Calculated properties

When tetragonal CuAsSe2 (space group P-4m2) is calculated with rSCAN, the density of states within about 0.2 eV of the Fermi level is 0.342 states/eV per atom and the mean Fermi velocity is 4.355 10⁵ m/s.
When tetragonal Ba4HfSnNb2O12 (space group P4/mmm) is calculated with MACE-MPA-0 (machine-learned potential), the bulk modulus is 140 GPa.
When tetragonal TaAs (tantalum monoarsenide) (space group I4_1md) (biaxially strained by -1.5% in the (001) plane) is calculated with PBE, the calculated band gap is 0.00 eV.
We ran GFN1-xTB (tight binding) on tetragonal Sn2GeSi (space group P-4m2) and found that its volume is 27.9 Å³ per atom.
We ran PET-OMat-S (machine-learned potential) on GaAlPAs (space group P3m1) (-1% biaxial strain in the (0001) plane) and found that its energy relative to the unstrained cell is 2.377 meV/atom and its mean in-plane stress, positive in tension is -1.747 GPa.
We ran PET-MAD-S 1.6 (machine-learned potential) on 27R-carborundum (biaxially strained by +1% in the (0001) plane) and found that its energy relative to the unstrained cell is 3.466 meV/atom and its mean in-plane stress, positive in tension is 5.301 GPa.
When hexagonal Hf5MnSn3 (space group P6_3/mcm) is calculated with PBE, the net moment is 0.01 μB per atom.
When tetragonal Cu2CdSiSe4 (space group I-4) (+1.5% axial strain in the [001] direction) is calculated with PW91, the calculated band gap is 0.44 eV.
We ran PBE on rhombohedral LiBS2 (lithium metathioborate) (space group R3m) (at 2 gigapascals) and found that its change in volume is -3.152 %.
We ran LDA (VWN) on cubic Mn (manganese metal) (space group Im-3m) and found that its density of states within about 0.2 eV of the Fermi level is 2.077 states/eV per atom, its mean Fermi velocity is 3.071 10⁵ m/s, its spin polarisation near the Fermi level is 21.69 % and its largest spin moment on one atom is 0.400 μB. Experiment gives Mn (α (A12), I-43m) an ordered moment of 0.5 μB (for Mn, 24g1 site).
We ran PBEsol on α-gallia ((0001) in-plane biaxial strain of +1.6%, no out-of-plane cell relaxation) and found that its mean distance to the nearest neighbour is 1.955 Å, its shortest distance from O to its first shell of neighbours is 1.955 Å and its longest distance from O to its first shell of neighbours is 2.102 Å.
We ran PBE on hexagonal Ca3TiCAs2 (space group P-6m2) and found that its lattice constant a is 3.821 Å, its lattice constant c is 12.88 Å, its density is 3.366 g/cm³ and its mean distance to the nearest neighbour is 2.628 Å.
We ran Stillinger-Weber (force field) on tetragonal Cd4SeTe3 (space group P-4m2) and found that its elastic constant C44 is 25.79 GPa, its Poisson's ratio (Hill average) is 0.290, its longitudinal speed of sound in a polycrystal is 3.565 km/s, its transverse speed of sound in a polycrystal is 1.937 km/s and its elastic Debye temperature is 202.0 K.
When tetragonal W3MoO12 (space group P4mm) is calculated with HSE06@PBE, the calculated band gap is 1.81 eV.
When body-centered tetragonal indium metal (at 4 gigapascals) is calculated with PBE, the volume is 25.1 Å³ per atom. As measured, In (I4/mmm) at ambient pressure has a volume of 25.49 Å³/atom (diffraction).
We ran vdW-DF-C09 on CdSn5O6 (space group P4mm) and found that its calculated band gap is 0.27 eV.
When tetragonal Fe5Co4Pt (space group P4/mmm) is calculated with PBEsol, the calculated band gap is 0.00 eV.
We ran PBEsol on cubic Hf5SiN8 (space group F-43m) and found that its lowest optical phonon at the zone centre (negative if imaginary) is 49.38 cm⁻¹ and its birefringence (extraordinary less ordinary index) is 0.000.
When orthorhombic Ba3HfZr2O9 (space group Cmmm) (biaxially strained by +1.5% in the (001) plane) is calculated with PET-OMAD-S (machine-learned potential), the energy relative to the unstrained cell is 6.828 meV/atom and the mean in-plane stress, positive in tension is 4.847 GPa.
When tetragonal Cr2Tl (space group I4/mmm) (biaxially strained by -1.5% in the (001) plane) is calculated with r²SCAN, the volume is 14.8 Å³ per atom.
When tetragonal CrZr2N3 (space group I4/mmm) is calculated with MACE-MPA-0 (machine-learned potential), the elastic constant C44 is 80.72 GPa, the Poisson's ratio (Hill average) is 0.300, the longitudinal speed of sound in a polycrystal is 7.454 km/s, the transverse speed of sound in a polycrystal is 3.982 km/s and the elastic Debye temperature is 589.1 K.
We ran PBEsol on BaZrTe3 (space group P63/mmc) and found that its volume is 32.8 Å³ per atom.
When tetragonal BaSrTi2O6 (BST 50/50) (space group P4/mmm) (ε = +1.5% along [001], all other strain components zero) is calculated with PBE, the calculated smallest direct gap is 1.964 eV. Experimentally, BaSrTi2O6 (alloy, Pm-3m) has a smallest direct gap of 3.96 eV (film, optical transmittance).
When tetragonal CrOsO6 (space group P4/mbm) is calculated with PBEsol, the volume is 11.9 Å³ per atom.
We ran SevenNet-l3i5 (machine-learned potential) on Zn4TeO7 (space group F-43m) and found that its lowest optical phonon at the zone centre (negative if imaginary) is 40.53 cm⁻¹.
We ran PBEsol on monoclinic YInGa4Al2N8 (space group Pm) and found that its lattice constant a is 5.700 Å, its lattice constant b is 3.267 Å, its lattice constant c is 10.62 Å, its density is 5.447 g/cm³, its mean distance to the nearest neighbour is 1.944 Å and its β of the conventional cell is 90.24 °.
When cubic double perovskite Cs2InSbBr6 (biaxially strained by -3% in the (111) plane) is calculated with r²SCAN, the volume is 39.1 Å³ per atom.
We ran rev-vdW-DF2 on monoclinic Re2SeTe3 (space group P2_1/m) and found that its energy of formation is -0.03 eV per atom.
When Na2GeO3 (space group Cmc21) is calculated with GW (G0W0 from PBEsol), the calculated smallest direct gap is 5.876 eV.
When GaSb (gallium(III) antimonide) (biaxially strained by +1.5% in the (110) plane) is calculated with revPBE+D3(BJ), the energy relative to the unstrained cell is 4.137 meV/atom and the mean in-plane stress, positive in tension is 1.615 GPa.
We ran SevenNet-0 (machine-learned potential) on Co3Pt2Ni3 (space group Pm) (+1.5% uniaxial strain along [010]) and found that its energy relative to the unstrained cell is 1.811 meV/atom and its uniaxial stress, positive in tension is 3.013 GPa.
We ran revPBE on hexagonal TlSr2AsCl2 (space group P-6m2) (remark: without LO-TO splitting) and found that its top optical phonon is 187 cm⁻¹.